Task: estimate the GFN1-xTB (tight binding) result for Nb2SSe3 (space group P3m1).
Answer: atomic volume 17.2 Å^3/atom

Task: estimate the r2SCAN meta-GGA result for Te (space group Pm-3m) (-3% uniaxial strain along [110]).
Answer: atomic volume 32.2 Å^3/atom
Experimentally, unstrained Te (P3221) has a volume of 33.77 Å³/atom (diffraction).

Task: estimate the r2SCAN meta-GGA result for trigonal AlGa2In3As6 (space group No. 156).
Answer: ΔEf -0.41 eV per atom

Task: estimate the PBE+D3(BJ) result for AuGaSSe (space group R3m) (on the lattice of InGaSSe).
Answer: average nearest-neighbour interatomic distance 2.462 Å and mean Au-site bond distance (CN = 4) 2.504 Å

Q: What does DFT-LDA give for tetragonal SnPbSeTe (space group No. 123) (pressurized to 3 GPa)?
A: The volumetric strain is -4.923 %.

Task: estimate the r2SCAN meta-GGA result for orthorhombic VMnBa2O6 (space group No. 25).
Answer: net magnetic moment μ 0.40 μB/atom

Q: What does DFT (PBEsol) give for hcp Nb (space group P63/mmc)?
A: The ρ is 8.592 g/cm^3, the average nearest-neighbour interatomic distance is 2.831 Å, the lattice parameter along the a axis is 2.831 Å, the lattice parameter c is 5.174 Å and the min. NN distance for Nb is 2.831 Å.
Measurements on Nb (Im-3m) find a density of 8.59 g/cm³.

Task: estimate the DFT-LDA result for monoclinic HfSnSiO6 (space group No. 3) (uniaxial strain ∥ [010]: +3%).
Answer: E_strain 2.084 meV per atom and tension-positive uniaxial stress 1.212 GPa